Simulation summary

- AgInAsCl (P3m1, trigonal): DFT (LDA) calculated E_g^dir 0.191 eV
- Re2Se2STe, isolated sheet: DFT-PBEsol DOS near E_F (about ±0.2 eV) 0.251 states/eV per atom
- monoclinic wolframite scandium niobate: DFT (r2SCAN) (remark: doubtful) directional harmonic mean hole mass ⟨1/m_h*⟩⁻¹ 2.645 m_e
- CuSn3O4 (copper tin oxide) (Pmm2, orthorhombic), at 4.5 GPa: PBE+D3(BJ) V/N 15.2 Å3/atom
- CuPtSb (copper platinum antimonide) (F-43m, cubic): DFT-PBE min. optical phonon freq. at Γ (imag. as negative) 127.0 cm⁻¹
- CuZnCr4O8 (copper zinc chromium oxide) (I-4m2, tetragonal), +2.4% biaxial strain in the (100) plane: DFT-PBEsol lattice constant c 8.218 Å, ρ 5.387 g/cm^3, mean nearest-neighbour distance 1.966 Å, minimum first-shell distance around Zn 1.965 Å, maximum first-shell bond length around zinc 1.984 Å
- ZrWO4 (zirconium tungsten oxide) (Pc, monoclinic): SevenNet-l3i5 (machine-learned potential) min. optical phonon freq. at Γ (imag. as negative) 87.58 cm⁻¹
- PbSi5 (lead silicide) (P3m1, trigonal): DFT-PBEsol DOS near E_F (about ±0.2 eV) 0.161 states/eV per atom, arithmetic mean of the Voigt and Reuss shear moduli 36.40 GPa, aggregate Young's modulus Y (VRH) 93.18 GPa, second-order elastic constant C11 119.6 GPa, second-order elastic constant C12 50.51 GPa, second-order elastic constant C13 38.64 GPa
- Mn2PtNi (Pmmm), +1.5% biaxial strain in the (001) plane: DFT-PBEsol (remark: doubtful) calculated bandgap 0.00 eV
- MnP-type PtGe (Pnma), +0.5% biaxial strain in the (001) plane: DFT-PBEsol maximum first-shell bond length around germanium 2.671 Å, (001) out-of-plane strain -0.558 %
- RbPbIClBr (Pmmm, orthorhombic): PET-MAD-S 1.6 (machine-learned potential) min. optical phonon freq. at Γ (imag. as negative) -48.43 cm⁻¹
- alpha′-Ag3In (Pm-3m, cubic): DFT (LDA) V/N 17.2 Å3/atom; vs experimental value: volume 17.79 Å³/atom (diffraction)
- WMoS3Te (P3m1, trigonal), +2% biaxial strain in the (0001) plane: PBE+D3(BJ) V/N 19.5 Å3/atom
- Ruddlesden–Popper LiLaTiO4, -1.5% biaxial strain in the (001) plane: r²SCAN+SOC calculated E_g^dir 2.869 eV
- FePtNi6 (P4/mmm): optB88-vdW V/N 11.6 Å3/atom
- GaSnTe2 (P4/mmm): DFT (r2SCAN) (remark: without LO-TO splitting) highest optical phonon frequency at Γ 86 cm⁻¹